DFT results

PET-OMat-S (machine-learned potential) run on MnP-type zirconium monotelluride finished: volume = 24.7 Å³/atom [measured: volume 24.20 Å³/atom (293 K, diffraction)]
SevenNet-l3i5 (machine-learned potential) run on monoclinic PbSnSi2Ge4 (Pm) finished: volume = 26.1 Å³/atom
PET-OMat-S (machine-learned potential) run on hexagonal MoW2C3 (P-6m2), -1% uniaxial strain along [11-20] finished: volume = 10.5 Å³/atom
PBEsol run on rhombohedral Ge4TeSe3 (R3m) finished: volume = 23.1 Å³/atom
PBE run on cubic perovskite MoBaO3, at 15 GPa finished: volume = 12.5 Å³/atom
PBEsol run on tetragonal V2O2Se (I4_1md) finished: volume = 14.3 Å³/atom
PBE run on cubic columbium carbide (F-43m), +1.5% uniaxial strain along [111] finished: volume = 14.1 Å³/atom [measured: unstrained NbC (Fm-3m): volume 11.16 Å³/atom (diffraction)]
PET-OMat-S (machine-learned potential) run on B2 ZnDy finished: volume = 22.7 Å³/atom
r²SCAN run on rhombohedral Ga4InP4Sb (R3m), -0.5% uniaxial strain along [0001] finished: volume = 22.9 Å³/atom
GFN1-xTB (tight binding) run on orthorhombic InB5As6 (Amm2), at 3 GPa (remark: doubtful: it relaxed to a cell whose proportions differ from the given one's by over 8%) finished: volume = 16.2 Å³/atom
PBE run on AgSn2Sb2 (P-3m1), at 2 GPa finished: volume = 24.7 Å³/atom
PET-OMat-S (machine-learned potential) run on Ta2O5 (Pmmn) finished: volume = 14.1 Å³/atom [measured: Ta2O5 (Pmmm): volume 12.73 Å³/atom (diffraction)]
PBE run on HfSiC2 (R3m), +0.75% biaxial strain in the (0001) plane finished: volume = 13.4 Å³/atom
PBEsol run on rhombohedral NiMo6S8 (R-3), at 8 GPa finished: volume = 15.8 Å³/atom
PBE run on Ga3N2As (I-4m2), -3% biaxial strain in the (100) plane finished: volume = 14.6 Å³/atom
PBEsol run on LiHfAu2 (Fm-3m), at 2 GPa finished: volume = 16.7 Å³/atom
PET-OMat-S (machine-learned potential) run on monoclinic AlScIn2N4 (Pm) finished: volume = 14.2 Å³/atom
RPBE run on orthorhombic AlGaYN3 (Imm2) finished: volume = 11.5 Å³/atom
MACE-MPA-0+D3(BJ) (machine-learned potential) run on monoclinic AlGaIn2O6 (Cm), -2% biaxial strain in the (001) plane finished: volume = 11.5 Å³/atom
PET-OMat-S (machine-learned potential) run on chalcopyrite LiInSe2 (I-42d) finished: volume = 27.1 Å³/atom
Buckingham (force field) run on titanium(IV) oxide(B) finished: volume = 11.9 Å³/atom [measured: TiO2 (P42/mnm): volume 10.38 Å³/atom (diffraction)]
PBE+D3(BJ) run on rhombohedral CdMg4Se5 (R3m) finished: volume = 27.0 Å³/atom
PET-MAD-S 1.6 (machine-learned potential) run on rhombohedral AlGa4As2Sb3 (R3m) finished: volume = 26.6 Å³/atom
LDA run on trigonal GaB2As3 (P3m1) finished: volume = 16.3 Å³/atom
PBEsol run on trigonal HfZr5CN5 (P3m1), -1.5% uniaxial strain along [1-100] finished: volume = 11.8 Å³/atom
LAK run on delta-AuSn (P63/mmc), -1% uniaxial strain along [11-20] finished: volume = 24.9 Å³/atom [measured: unstrained AuSn (P63/mmc): volume 22.35 Å³/atom (diffraction)]
PBE run on tetragonal dinickel boride (I4/mcm), +1% biaxial strain in the (110) plane finished: volume = 8.9 Å³/atom [measured: unstrained Ni2B (I4/mcm): volume 8.82 Å³/atom (diffraction)]
PBEsol run on tetragonal Nb2CaBaO6 (P4/mmm), +2.25% uniaxial strain along [100] finished: volume = 13.2 Å³/atom
SevenNet-0 (machine-learned potential) run on α-cristobalite SiO2 (P41212) finished: volume = 15.4 Å³/atom [measured: volume 14.35 Å³/atom (diffraction)]
MACE-MPA-0+D3(BJ) (machine-learned potential) run on HfTi2GeO8 (P2/m) finished: volume = 10.8 Å³/atom
PBE run on GaAlNAs (P3m1) finished: volume = 16.6 Å³/atom
PBEsol+D3 run on cuprite-type aurous oxide finished: volume = 17.2 Å³/atom